DFT results

β-niobium subnitride in P-31m, no. 162 was studied in r2SCAN, where its bulk modulus K equals 271 GPa.
rubidium lithium indium fluoride (Rb<sub>2</sub>LiInF<sub>6</sub>) in Fm-3m, no. 225 was studied in PBE0, where its V/N equals 15.1 Å³/atom.
Within r²SCAN+U+rVV10, manganese(II) selenite in Pnma, no. 62 is found to have a ρ of 4.95 g/cc and a decomposition energy (negative if stable) of -11 meV atom⁻¹.
BaHfF6 in P42/mcm was studied in HSE06, where its calculated bandgap energy equals 9.58 eV.
Within r2SCAN, lithium osmium tungsten oxide (LiOsWO<sub>6</sub>) in P-31c, no. 163 is found to have a calculated bandgap energy of 0.31 eV.
Within r2SCAN, ordered Sr<sub>0.5</sub>Ca<sub>1.5</sub>Sn in I-42d, no. 122 is found to have a V/N of 37.5 Å³/atom.
caesium aluminium molybdate in P-3m1, no. 164 was studied in r2SCAN, where its bulk modulus K equals 37 GPa.
Fe3Si2O5(OH)4 in P31m was studied in r²SCAN+U, where its formation energy from the elements equals -1.91 eV/atom.
the U-Ni-Bi compound UNiBi<sub>2</sub> in P4/nmm, no. 129 was studied in r2SCAN, where its maximum local magnetic moment equals 2.51 μ_B, its μ_0M_s equals 0.00 T, its magnitude of the spin polarisation of the Fermi-level density of states equals 0.0 % and its energy change from FM to the most stable non-FM ordering equals -26 meV per magnetic atom.
KHF2 in Cmc21 was studied in r2SCAN, where its magnetization M equals 0.00 Bohr magnetons per atom.
Within vdW-DF-cx, samarium silver sulfide (SmAgS<sub>2</sub>) in R-3m, no. 166 (remark: 4f moments left out) is found to have a magnetization M of 0.00 Bohr magnetons per atom.
titanium niobium chloride (Ti<sub>2</sub>NbCl<sub>6</sub>) in P-31m, no. 162 was studied in r²SCAN+U+rVV10 (remark: the magnetic order is undecided), where its magnetization M equals 0.11 Bohr magnetons per atom.
B<sub>2</sub>CuFeO<sub>6</sub> in R-3, no. 148 was studied in r²SCAN+U, where its maximum local magnetic moment equals 4.00 μ_B, its μ_0M_s equals 0.40 T and its energy change from FM to the most stable non-FM ordering equals -154 meV per magnetic atom.
molybdenum sulfide (Mo<sub>3</sub>S<sub>4</sub>) in P6<sub>3</sub>/m, no. 176 was studied in a Pourbaix diagram (r²SCAN, with tabulated energies of ions and oxides), where its fraction of non-O, non-H atoms dissolved or released as gas at pH 0 and 0 V equals 14 %, its volume ratio of oxygen-containing solid products to the parent phase at pH 0 and 0 V equals 0.0 and its energy above the Pourbaix hull at pH = 0 and E = 0 V equals 0.33 eV/atom.
calcium copper germanide (CaCu<sub>2</sub>Ge<sub>2</sub>) in I4/mmm, no. 139 was studied in r2SCAN, where its bulk modulus K equals 88 GPa.
BrCl<sub>2</sub>CsHg in P4/mmm, no. 123 was studied in r²SCAN+rVV10, where its ρ equals 5.18 g/cc, its decomposition energy (negative if stable) equals 16 meV atom⁻¹, its energy of cohesion equals 2.51 eV/atom and its Fermi-level density of states equals 0.07 per eV per atom.
Within r²SCAN+rVV10, iron tantalum telluride (FeTa<sub>4</sub>Te<sub>4</sub>) in Ibam, no. 72 is found to have a V/N of 26.2 Å³/atom.
lithium lutetium sulfide (LiLuS<sub>2</sub>) in R-3m, no. 166 was studied in DD-r²SCANH with spin-orbit coupling, where its offset of the lowest direct gap above the band gap computed with DD-r²SCANH equals 1.28 eV.
Lu<sub>3</sub>NS<sub>3</sub> in R3c, no. 161 was studied in r2SCAN, where its formation energy from the elements equals -2.10 eV/atom.
strontium vanadium rhenium oxide (Sr<sub>3</sub>V<sub>2</sub>Re<sub>2</sub>O<sub>12</sub>) in P4/mmm, no. 123 was studied in r²SCAN+U, where its maximum local magnetic moment equals 1.03 μ_B, its μ_0M_s equals 0.00 T, its magnitude of the spin polarisation of the Fermi-level density of states equals 0.0 % and its energy change from FM to the most stable non-FM ordering equals -19 meV per magnetic atom.
CoO<sub>5</sub>SiSr in P-1, no. 2 was studied in r²SCAN+U, where its maximum local magnetic moment equals 2.24 μ_B, its μ_0M_s equals 0.13 T and its energy change from FM to the most stable non-FM ordering equals -9 meV per magnetic atom.
ordered LiI<sub>0.25</sub>Cl<sub>0.75</sub> in I-42m, no. 121 was studied in r²SCANh, where its calculated min. direct gap equals 6.07 eV, its ρ equals 2.34 g/cc and its decomposition energy (negative if stable) equals 24 meV atom⁻¹.
Within HSEsol, tetragonal Cu3BSe4 in I-42m, No. 121 is found to have a formation energy from the elements of -0.21 eV/atom.
potassium tantalum telluride (K<sub>3</sub>TaTe<sub>5</sub>) in P-62m, no. 189 was studied in r²SCAN+rVV10, where its V/N equals 33.1 Å³/atom.
Within r2SCAN, the Mn-Rh-Ir compound Mn<sub>2</sub>RhIr in I4/mmm, no. 139 is found to have a V/N of 13.6 Å³/atom.
Na4SnO4 in P-421c was studied in r2SCAN, where its V/N equals 13.7 Å³/atom. When Na4SnO4 (P-1) is measured, the volume is 15.05 Å³/atom (293 K, diffraction).
ordered Rb<sub>0.5</sub>Na<sub>0.5</sub>MnO<sub>2</sub> in Pmmn, no. 59 was studied in r²SCAN+U+rVV10, where its calculated min. direct gap equals 2.27 eV.
ClO<sub>3</sub>Re in C2/m, no. 12 (non-spin-polarized) was studied in r²SCAN+rVV10, where its ρ equals 5.40 g/cc and its energy of cohesion equals 5.00 eV/atom.
Within HSE06, palladium bromide (PdBr<sub>4</sub>) in P2/c, no. 13 is found to have a calculated bandgap energy of 1.01 eV.
lutetium copper selenide (LuCuSe<sub>2</sub>) in P2<sub>1</sub>/c, no. 14 (compare: mixture) was studied in PBEsol against the same mixture, where its energy above the competing phase assemblage at the GGA-PBEsol level equals 20 meV atom⁻¹.
Ge<sub>2</sub>O<sub>6</sub>Si in P2/m, no. 10 was studied in r²SCAN+rVV10, where its ρ equals 5.14 g/cc, its decomposition energy (negative if stable) equals 112 meV atom⁻¹ and its energy of cohesion equals 5.51 eV/atom.
the Fe-Ni-Pt compound FeNiPt<sub>2</sub> in P4/mmm, no. 123 was studied in r²SCAN with spin-orbit coupling in second variation, where its orbital moment m<sub>L</sub> of the most magnetic atom calculated with r²SCAN equals 0.071 μ_B.